r2SCAN+rVV10 run on Zr2Br5Cl (No. 38) finished: net moment = 0.00 μB/atom
r2SCAN+U run on Pb2MnSiO6 (No. 15) finished: net moment = 0.00 μB/atom
r2SCAN+rVV10 run on cadmium fluoride (No. 164) finished: energy of formation = -2.39 eV/atom; vs measured: CdF2 (Fm-3m): formation enthalpy -164.9 kcal/mol (298 K)
PET-OMat run on PdPtF6 (No. 148), temperature: 1200 finished: mean linear thermal expansion from 300 K to 1200 K in dynamics under a universal potential = 68.4 10⁻⁶/K
DFT-r2SCAN run on VF3 (Imma) finished: energy of formation = -3.23 eV/atom; vs measured: VF3 (R-3c): formation enthalpy -319 kcal/mol (298 K)
DFT-HSE06 run on MoHg2P2S2 (P3m1) finished: theoretical least direct gap = 0.32 eV
DFT-r2SCAN run on Zr3Pd4Cd (No. 229) finished: volume = 18.2 Å³/atom
DFT-r2SCAN run on Pd6In2B (No. 189) finished: density = 10.70 g/cm³, cohesive energy = 4.35 eV/atom, states at Fermi level = 0.40 per eV per atom
r2SCAN+rVV10 run on lutetium oxyiodide (No. 59) finished: bulk modulus = 34 GPa
PBEsol+DMFT at 600 K run on MnTcO3 (No. 2), double counting: following, kelvin: 600 finished: magnetic ions' share of the states at the poorer edge of that gap = 69 %
DFT-r2SCAN run on Ti2Cu3 (No. 129) finished: volume = 13.5 Å³/atom; vs measured: volume 13.67 Å³/atom (diffraction)
r2SCAN+U+rVV10 run on Cs4Ni3PdCl12 (No. 229) finished: density = 4.25 g/cm³, energy above competing phases = 67 meV/atom
DFT-HSE06 run on TlLaTe4 (No. 125) finished: theoretical least direct gap = 1.69 eV
DFT-PBE run on EuPS3 (P21/c) finished: volume = 23.7 Å³/atom; vs measured: volume 23.32 Å³/atom (diffraction)
DD-RSH-CAM with spin-orbit coupling run on tetragonal cesium azide finished: theoretical excess of the least direct gap over the band gap by DD-RSH-CAM = 0.04 eV
r2SCAN+rVV10 run on CsK2VS4 (No. 81) finished: mass that the first step gives off as S = 8.2 %